Hf4SSe6Te (P3m1), +3% uniaxial strain along [1-100] by PBE+D3(BJ) → a 3.789 Å, lattice parameter c 24.37 Å, D$_{calc}$ 7.516 g/cm3, mean nearest-neighbour distance 2.662 Å, shortest Se–X distance (X in the first shell) 2.643 Å, maximum first-shell bond length around selenium 2.715 Å
CrN (I4/mmm) by DFT (PBEsol) → a 2.883 Å, lattice parameter c 4.058 Å, D$_{calc}$ 6.500 g/cm3, mean nearest-neighbour distance 2.029 Å; vs expt.: CrN (B1, Fm-3m): density = 6.1 g/cm³ (X-ray density)
ReSTe (P-6m2), at a pressure of 8 GPa by PBE+D3(BJ) → a 3.204 Å, lattice parameter c 12.12 Å, D$_{calc}$ 10.66 g/cm3, mean nearest-neighbour distance 2.534 Å, shortest Re–X distance (X in the first shell) 2.382 Å, maximum first-shell bond length around rhenium 2.686 Å
brookite TiO$_{2}$ by DFT (PBE) → a 5.176 Å, b-axis length 9.265 Å, lattice parameter c 5.507 Å, D$_{calc}$ 4.017 g/cm3, mean nearest-neighbour distance 1.888 Å, shortest O–X distance (X in the first shell) 1.867 Å; vs expt.: a = 9.19 Å (oP24, on the paper's own axes), density = 4.14 g/cm³ (brookite, printed as specific gravity)
W$_{2}$NbMoGe$_{2}$Si$_{6}$ (Pm), -2% (001) biaxial strain by DFT (PBEsol) → a 6.357 Å, b-axis length 3.170 Å, lattice parameter c 8.073 Å, D$_{calc}$ 8.883 g/cm3, mean nearest-neighbour distance 2.592 Å, shortest W–X distance (X in the first shell) 2.580 Å
Td-WTe$_{2}$ by rVV10 → a 3.566 Å, b-axis length 6.371 Å, lattice parameter c 14.28 Å, D$_{calc}$ 8.986 g/cm3, mean nearest-neighbour distance 2.791 Å, d$_{min}$(W–any atom) 2.753 Å; vs expt.: a = 3.496, b = 6.282, c = 14.073 Å (orthorhombic Td, earlier experimental lattice parameter, on the paper's own axes), density = 9.43 g/cm³ (orthorhombic, 298 K)
Fe$_{8}$Co$_{7}$Ni (P4/mmm), -1% (001) biaxial strain by DFT (PBE) → a 2.819 Å, lattice parameter c 23.03 Å, D$_{calc}$ 8.328 g/cm3, mean nearest-neighbour distance 2.456 Å, shortest Co–X distance (X in the first shell) 2.449 Å, maximum first-shell bond length around cobalt 2.459 Å
PdAu$_{3}$ (C2/m), +2.4% (100) biaxial strain by DFT (PBE) → a 9.322 Å, b-axis length 3.037 Å, lattice parameter c 10.14 Å, D$_{calc}$ 16.46 g/cm3, mean nearest-neighbour distance 2.842 Å, shortest Pd–X distance (X in the first shell) 2.840 Å